DFT results

Task: estimate the DFT-PBE result for the NiAs-type CrTe(10-10) surface (10.7 Å slab).
Answer: average nearest-neighbor distance 2.828 Å, film thickness t from the outermost nuclear positions 9.583 Å and smallest interatomic separation 2.822 Å

Q: What does DFT-PBE give for the (110) surface of SiGe (Imm2) (3.4 Å film, hydrogen-capped)?
A: The computed minimum direct energy gap is 2.428 eV.

Task: estimate the DFT-PBE result for the (10-10) surface of ZrTi (P-3m1) (7.9 Å film) (remark: doubtful: it includes the strain energy of another functional's geometry).
Answer: surface formation energy 1.7 J m-2

Q: What does DFT-PBE give for MnP-type PdSi (Pnma)?
A: The formation enthalpy is -0.5 eV per atom.
When it is measured, the formation enthalpy is -57.7 kJ/mol (298 K).

Task: estimate the TPSS result for the magnesium titanium oxide MgTi2O4 (Cmcm) (remark: doubtful: it includes the strain energy of another functional's geometry).
Answer: formation enthalpy -2.9 eV per atom

Q: What does r2SCAN+rVV10 give for the point defect Cd_Tl in a sheet of TlGaSSe (25% Cd-doped) (remark: doubtful)?
A: The vacuum work function is 5.9 eV.

Task: estimate the DFT-r2SCAN result for Ga substituting for Ti in a sheet of ZrTiP2Cl2 (1 in 6) (remark: doubtful).
Answer: electron affinity χ 6.0 eV

Task: estimate the DFT-PBEsol result for Ga substituting for Co in Heusler MnCo2Si (Fm-3m) (1 in 16).
Answer: N(E) within ~0.4 eV of E_F 0.397 states/eV per atom, near-E_F spin polarization 43.40 %, net spin magnetization integrated over the cell 40 μ_B and largest atomic spin magnetic moment 2.997 μ_B

Task: estimate the DFT (LDA) result for ilmenite-type MnGeO3.
Answer: computed max. energy gap near E_F 1.004 eV and computed energy gap between occupied and unoccupied states 1.004 eV

Q: What does MACE-MPA-0 (machine-learned potential) give for the neutral point defect V_Ge (site 2 of 5) in Ge5Si (P63mc) (supercell of 36 atoms, under germanium-rich conditions)?
A: The formation enthalpy is 2.1 eV.

Q: What does HSE06@PBE give for a (010) slab of cesium indium arsenide Cs6InAs3 (P21/m) (6.5 Å slab)?
A: The computed minimum direct energy gap is 0.743 eV.

Q: What does DFT-PBE give for ordered Hf0.5Ti0.5Si (Pmn21)?
A: The cell volume per atom is 16 Å³/atom.

Task: estimate the DFT-PBEsol result for the Ga3NAs2(11-20) surface (P3m1) (7.5 Å slab).
Answer: computed E_gap 0.8 eV

Q: What does r2SCAN+D3(BJ) give for an atomically thin sheet of ordered Sn0.5Ge0.5S2 (I41/a) (number of layers: 2) (remark: doubtful)?
A: The directionally averaged hole effective mass (harmonic mean) is 0.758 m_e.

Q: What does SevenNet-0+D3(BJ) (machine-learned potential) give for ordered Cd0.5Zn0.5Te (P3m1)?
A: The formation enthalpy is -0.4 eV per atom.

Task: estimate the DFT (LDA) result for C54 TiSi2 (Fddd).
Answer: cell volume per atom 13 Å³/atom
When TiSi2 (Fddd) is measured, the volume is 14.14 Å³/atom (diffraction).